Ti2Sn2S7Se in P3m1 was studied in r2SCAN+D3(BJ) (remark: doubtful: the gap is so narrow that the bands may be inverted), where its effective mass of electrons equals 1.09 m0.

LiScHf2O6 in R3 was studied in GW (G0W0@PBEsol), where its computed smallest direct gap equals 6.901 eV.

Within PBEsol, CoPt2Pd in P4/mmm is found to have a mass density of 16.66 g cm⁻³, a mean nearest-neighbour (NN) spacing of 2.622 Å, a lattice parameter a of 2.705 Å, a length of lattice vector c of 7.567 Å and an average distance from the Pd site to its 12 nearest neighbors of 2.762 Å.

Within B1WC, Mg6Te5Se in C2/m is found to have a computed energy band gap of 1.35 eV.

PbGe11 in C222 was studied in PBEsol, where its electronic density of states near the Fermi level (within about 0.4 eV) equals 0.066 states/eV per atom.

Co4PtAl5 in P4/mmm (biaxially strained by +0.8% in the (001) plane) was studied in r2SCAN, where its electronic density of states near the Fermi level (within about 0.2 eV) equals 0.335 states/eV per atom, its E_strained − E_unstrained equals 1.434 meV/atom and its direction-averaged in-plane stress σ_ip (positive for tension) equals 2.363 GPa.

Within r2SCAN, Sr3RuO6 in C2/m is found to have a volume per atom of 14.7 Å^3/atom.

Pd2NiSi4 in C2/m (+1.6% [100] uniaxial strain) was studied in LDA, where its computed energy band gap equals 0.00 eV.

Zr2NiSi2 in Immm was studied in PBEsol+DMFT, where its largest screened d-shell local moment in the paramagnetic phase equals 0.061 μ_B, its largest instantaneous d-electron local moment equals 1.014 μ_B and its ratio of the quasiparticle effective mass to the band mass equals 1.084.

Within HSEsol, AlVNb2O8 in Cm (FM) is found to have a computed energy band gap of 2.49 eV.

Mn2Co3Al in Cmmm (+1% [001] uniaxial strain) was studied in PBEsol, where its electronic density of states near the Fermi level (within about 0.2 eV) equals 0.433 states/eV per atom, its DOS spin polarization near E_F equals 88.75 %, its maximum local spin moment equals 2.648 μ_B, its E_strained − E_unstrained equals 0.593 meV/atom and its uniaxial stress σ (positive in tension) equals 1.824 GPa.

Within PBEsol, stannous telluride (SnTe) in P6_3/mmc is found to have a ΔH_f of -0.24 eV/atom. When SnTe (Fm-3m) is measured, the formation enthalpy is -60.6 kJ/mol (give or take 0.043, at 298 K, by mass spectrometry of the vapour).

AgCu in P2_1/m (-1.5% [001] uniaxial strain) was studied in MACE-MPA-0 (machine-learned potential), where its volume per atom equals 15.1 Å^3/atom.

Ni5CuAl4 in P4/mmm was studied in HSE06 (remark: doubtful), where its electronic density of states near the Fermi level (within about 0.2 eV) equals 0.308 states/eV per atom.

Within PBEsol, PdAuAg2Si6 in P2 is found to have an electronic density of states near the Fermi level (within about 0.2 eV) of 0.357 states/eV per atom.

Within G0W0+BSE, C4Cl4S3 in P-1 is found to have a lowest direct exciton binding energy of 2.070 eV.

RhSn in Pnma was studied in r2SCAN, where its electronic density of states near the Fermi level (within about 0.2 eV) equals 0.400 states/eV per atom.

SrPbSn2O6 in I-42m (+3% (100) biaxial strain, out-of-plane dimension fixed) was studied in r2SCAN, where its effective mass of electrons equals 0.40 m0.

W2Nb2C3 in C2/m was studied in rMS-RPBEl, where its computed energy band gap equals 0.00 eV.

ordered Y3Ag2Al0.5Ga0.5 in C2/m was studied in r2SCAN, where its volume per atom equals 23.7 Å^3/atom.

AgHg2GaTe4 in I-4 was studied in TASK, where its hole effective mass m_h* harmonically averaged over directions equals 0.091 m0.

MoGa12 in Im-3 was studied in AM05, where its ΔH_f equals -0.09 eV/atom.

Within rev-vdW-DF2, ruthenium tetraoxide (RuO4) in C2/c (-0.75% [100] uniaxial strain) is found to have an optical absorption threshold at 10 per micron of 2.539 eV, a reflectivity at 589 nm of 26.29 %, a real refractive index (589 nm) of 3.105, an extinction coefficient at 589 nm of 0.000, a real refractive index (193 nm) of 1.749 and an extinction coefficient at 193 nm of 0.806.

orthorhombic lanthanum copper oxide (biaxially strained by +1.5% in the (001) plane) was studied in r2SCAN, where its electronic density of states near the Fermi level (within about 0.4 eV) equals 0.139 states/eV per atom, its E_strained − E_unstrained equals 3.906 meV/atom and its direction-averaged in-plane stress σ_ip (positive for tension) equals 3.180 GPa.

ZrFe2Sb in P6_3/mmc was studied in r2SCAN (remark: not the ground state), where its transverse acoustic velocity v_T in polycrystalline form equals 2.253 km s⁻¹ and its Debye temperature from elastic constants equals 293.4 K.

Within v2-sregTM, HfPd in P4/nmm (biaxially strained by +1.5% in the (110) plane) (remark: doubtful) is found to have a mean magnitude of the group velocity on the Fermi surface of 2.451 10⁵ m/s.

Within PBEsol, Ta3TiMo2Pt2 in I4mm is found to have a volume per atom of 16.1 Å^3/atom.

niobium(II) sulfide (NbS) in P6_3/mmc (from an initial WZ structure) was studied in HSE06 (remark: doubtful: it includes the strain energy of another functional's geometry), where its energy per atom referenced to the NiAs-type structure equals 554.5 meV/atom.

C6H6N4O2 in P-1 (biaxially strained by -2% in the (100) plane) was studied in r2SCAN+D3(BJ), where its computed smallest direct gap equals 2.785 eV.

La2Au6Tl in P-3m1 (constrained to the La2Au6Al lattice) was studied in optB88-vdW, where its electronic density of states near the Fermi level (within about 0.2 eV) equals 0.450 states/eV per atom.

CaZnO2 in Pmmn was studied in optB88-vdW, where its volume per atom equals 11.9 Å^3/atom.

Within r2SCAN, CuSbAs2 in I-42d (biaxially strained by -1.5% in the (001) plane) is found to have a lattice parameter a of 5.684 Å, a length of lattice vector c of 11.82 Å, a mass density of 5.831 g cm⁻³, a mean nearest-neighbour (NN) spacing of 2.430 Å, a minimum first-shell distance around Sb of 2.650 Å and a largest Sb–ligand distance in the first coordination shell of 2.650 Å.